Calculated properties

- Mg2GeSe4 in Fd-3m: LC-ωPBE calculated bandgap 5.05 eV; vs lab value: Mg2GeSe4 (orthorhombic, Pnma): band gap = 2.02 eV (single crystal)
- HgGaCl4 in P-1, +1.2% uniaxial strain along [100]: HSE06+D3 maximum first-shell bond length around mercury 2.573 angstrom, average transverse strain -0.278 %
- Lu2ZrTaN4 in P2/m, on the lattice of Sc2ZrTaN4: r²SCAN mean NN distance 2.215 angstrom, average of the 6 shortest interatomic distances from the Lu site 2.283 angstrom
- 3R-gallium monoselenide, +1.5% uniaxial strain along [11-20]: r2SCANh calculated lowest direct band-gap energy E_dir 1.823 eV; vs lab value: unstrained GaSe (R3m): band gap = 2.1 eV (Photoluminescence)
- Sc8Ru2ZnCd in I4/mmm, on the lattice of Sc8Ru2ZnCu: GGA-PBEsol (remark: doubtful) average DOS within approximately ±0.4 eV of the Fermi level 1.105 states/eV per atom, maximum site-projected spin moment 0.206 Bohr magnetons
- ordered In0.875Al0.125P in Amm2: r²SCAN atomic volume 25.0 Å³ per atom
- AuHgS in Cmcm: PET-OMAD-S (machine-learned potential) (remark: doubtful: it relaxed to a cell whose proportions differ from the given one's by over 8%) atomic volume 23.6 Å³ per atom
- NbCo3Al2 in P4/mmm: GGA-PBEsol bulk modulus B 206 GPa